First-principles data

Calculations on a neutral N monovacancy (V_N) in cristobalite-type PNO in I2₁2₁2₁ (48-atom cell, μ_i = μ_i(pure element)) with GAM (remark: doubtful: it includes the strain energy of another functional's geometry) yield a formation energy of 2.8 eV.
With PBEsol+DMFT, we obtain for the (001) K₂VBr₆ surface in C2/m (11.8 Å thick film) a largest lasting moment of a d shell in the paramagnet of 1.119 μB and a largest instantaneous moment of a d shell of 1.741 μB.
Calculations on the (110) Zr₄CoPd surface in P4/mcc (9.1 Å thick film) with optPBE-vdW (remark: doubtful: it includes the strain energy of another functional's geometry) yield a surface energy of 1.6 J/m².
Calculations on In₅Sn₆ in C2/m with HSE06 yield a computed band gap of 0.0 eV.
Calculations on a substitutional Mo impurity at the Ge site (Mo_Ge) in stannite copper cadmium germanium selenide in I-42m (site fraction 1/5) with r²SCAN+D3(BJ)-ATM yield a substitution energy of 0.6 eV.
Calculations on SrMg5P4 in P-3m1 with MACE-MPA-0 (machine-learned potential) yield a shear modulus (Hill average) of 24.57 GPa, a Young's modulus (Hill average) of 64.94 GPa, an elastic constant C11 of 102.7 GPa, an elastic constant C12 of 57.79 GPa, an elastic constant C13 of 32.13 GPa and an elastic constant C33 of 99.65 GPa.
Calculations on Nb₅VNi₂ in P-4m2 with SevenNet-0 (machine-learned potential) yield a volume of 16 Å³ per atom.
With r²SCAN+SOC, we obtain for the (100) SrMg₄Ga₂ surface in Cmmm (4.5 Å thick film) a work function of 3.1 eV.
With r2SCAN, we obtain for K₂InGaTe₄ in I-4 a hole mass (harmonic mean over directions) of 0.490 m_e.
With r2SCAN, we obtain for VGa₃ in I4/mmm a density of states within about 0.2 eV of the Fermi level of 0.193 states/eV per atom and a mean Fermi velocity of 2.159 10⁵ m/s.
Calculations on a neutral Sn self-interstitial (Snᵢ) in Ba₂ZrSnO₆ in P4/mmm (30-atom simulation cell) with OFR2 yield a computed widest gap near the Fermi level of 2.284 eV and a computed gap between filled and empty levels of 2.284 eV. Measurements on undoped BaZr0.5Sn0.5O3 (alloy, Pm-3m) find a band gap of 4.2 eV (UV-vis diffuse reflectance at room temperature).
Calculations on the (001) MgScNi surface in Cmcm (3.8 Å thick film) with r²SCAN+rVV10 yield a work function of 3.6 eV.